DFT results

The (001) surface of CuAl6 (space group I4/mmm) (13.4 Å film) was studied in TM, where its calculated energy gap equals 0.0 eV.
the (11-20) ordered AlP0.2Sb0.8 surface (space group R3m, No. 160) (film thickness 8.5 Å) was studied in DFT (LDA), where its calculated energy gap equals 0.8 eV.
Ta4TiWMo10 (space group Cmmm) was studied in hybrid DFT (HSE06), where its calculated energy gap equals 0.0 eV.
Within hybrid DFT (HSE06), the (100) Sr2InSn surface (space group P21/m, No. 11) (film thickness 18.7 Å) is found to have a calculated energy gap of 0.0 eV.
AlSb (space group P42/mnm) was studied in DFT (r2SCAN), where its calculated energy gap equals 1.1 eV. Experimentally, AlSb (sphalerite, F-43m) has a band gap of 1.6 eV (298 K).
Within DFT (LDA), a thin (110)-oriented layer of MgHfZrAg (~9 Å thick, outermost Ag replaced by Zn) is found to have a calculated energy gap of 0.0 eV.
Within hybrid DFT (HSE06), Ta2Au (space group P4/nmm) is found to have a calculated energy gap of 0.0 eV.
Within hybrid DFT (HSE06), a 2D form of Mo3S2SeTe3 (space group Cm, No. 8) (2-layer-thick film) is found to have a calculated energy gap of 1.1 eV.
Sc2ZrZn (space group P4/mmm) was studied in WC, where its calculated energy gap equals 0.0 eV.
A thin (10-10)-oriented layer of CaAuSb (around 8 Å in thickness) was studied in N12-SX, where its calculated energy gap equals 0.6 eV.
Within HISS, IrPt2Al4 (space group C2/m) is found to have a calculated energy gap of 0.0 eV.
Within DFT-PBEsol, the (100) Cs2PdH4 surface (space group P42/mnm, No. 136) (film thickness 6.1 Å) is found to have a calculated energy gap of 3.0 eV.
Within HISS, the (10-10) PtNi2Al3 surface (space group P-3m1, No. 164) (film thickness 10.8 Å) is found to have a calculated energy gap of 0.0 eV.
A thin (100)-oriented layer of Pt4Ni5 (thickness ≈ 8 Å, indexed as {110} in the underlying cubic cell, Cu substituted for the outermost Ni) was studied in DFT-PBEsol, where its calculated energy gap equals 0.0 eV.
Within DFT (r2SCAN), the (110) TaMoN surface (space group P4/nmm, No. 129) (film thickness 6.5 Å) is found to have a calculated energy gap of 0.0 eV.
the (100) MnAuO3 surface (space group P21/m, No. 11) (film thickness 13.3 Å) was studied in DFT (r2SCAN) (remark: not the ground state), where its calculated energy gap equals 0.0 eV.
Within hybrid DFT (HSE06), the (010) surface of La2CuSi2 (space group C2/m) (8.4 Å film) is found to have a calculated energy gap of 0.0 eV.
Within DFT (LDA), a 2D form of Sn3Pt2S10 (space group C2/m, No. 12) (layer count 1) is found to have a calculated energy gap of 1.6 eV.
the (100) CsCdAs surface (space group P4/nmm, No. 129) (film thickness 13.8 Å) was studied in HISS, where its calculated energy gap equals 1.1 eV.
A sheet of Pd2Se3 (space group Cmcm) (1 layer) was studied in HSEsol, where its calculated energy gap equals 1.4 eV.
Ba4AlInSn2As2 (space group Pm, No. 6) was studied in revPBE0, where its calculated energy gap equals 1.1 eV.
Within WC, Ga2VPO8 (space group P-4, No. 81) is found to have a calculated energy gap of 3.7 eV.
Cd3Sn2PbAs3Sb3 (space group Cm, No. 8) was studied in hybrid DFT (HSE06), where its calculated energy gap equals 0.0 eV.
Within DFT-PBEsol, CsTlTe (space group P3m1) is found to have a calculated energy gap of 1.6 eV.
Within DFT (r2SCAN), HfTa2Co4Ge2Si2 (space group Immm, No. 71) is found to have a calculated energy gap of 0.0 eV.
wurtzite InP (space group P63mc) was studied in SOGGA, where its calculated energy gap equals 0.7 eV. In experiments on InP (P63mc), the band gap is 1.42 eV (nanostructure, 300 K, photoluminescence).
the (001) SrMg2Pt surface (space group Cmcm, No. 63) (film thickness 4.1 Å) was studied in DFT (r2SCAN), where its calculated energy gap equals 0.0 eV.
Within DFT-PBEsol, HfZrNi4Cu6 (space group Immm, No. 71) is found to have a calculated energy gap of 0.0 eV.
Within revM11, SrTa2O6 (space group C2/m) is found to have a calculated energy gap of 11.5 eV. In experiments on SrTa2O6 (Pnma), the band gap is 4.4 eV (powder, diffuse-reflection absorption spectroscopy).
Y2Pd6B (space group R-3m, No. 166) was studied in DFT (LDA), where its calculated energy gap equals 0.0 eV.
Within HSEsol, the (110) Pb4GeTe5 surface (space group I4, No. 79) (film thickness 7.1 Å) is found to have a calculated energy gap of 1.6 eV.
Within mBJ, ramsdellite titanium(IV) oxide is found to have a calculated energy gap of 3.5 eV. As measured, TiO2 (TiO2(B)) has a band gap of 3.0 eV (n-type).